{"formula": "GdScCu4 intermetallic", "sg": "Pmma, #51", "xc": "GGA-PBEsol", "cell volume per atom [Å3/atom]": 16}
{"formula": "rubidium silver bismuth bromide (Rb2AgBiBr6)", "sg": "Fm-3m, #225", "case": "ε_[111] = +2%, uniaxial", "xc": "GGA-PBEsol", "cell volume per atom [Å3/atom]": 35}
{"formula": "Mn3FePd2Ni6 intermetallic", "sg": "Pmm2, #25", "xc": "MACE-MPA-0 (machine-learned potential)", "cell volume per atom [Å3/atom]": 13}
{"formula": "Ti3TaCo4", "sg": "P4/mmm", "xc": "GGA-PBEsol", "cell volume per atom [Å3/atom]": 13}
{"formula": "KTlO", "sg": "C2/m", "case": "-1.2% uniaxial strain along [010]", "xc": "GGA-PBEsol", "cell volume per atom [Å3/atom]": 23, "measured": "unstrained KTlO (C2/m): volume 23.41 Å³/atom (diffraction)"}
{"formula": "TeBr", "sg": "C2/m, #12", "xc": "rev-vdW-DF2", "cell volume per atom [Å3/atom]": 33}
{"formula": "NiAg3", "sg": "I4/mmm", "xc": "PET-OMat-S (machine-learned potential)", "cell volume per atom [Å3/atom]": 16}
{"formula": "nickel silicide (Ni2Si3)", "sg": "P-4c2, #116", "xc": "GGA-PBEsol", "cell volume per atom [Å3/atom]": 12}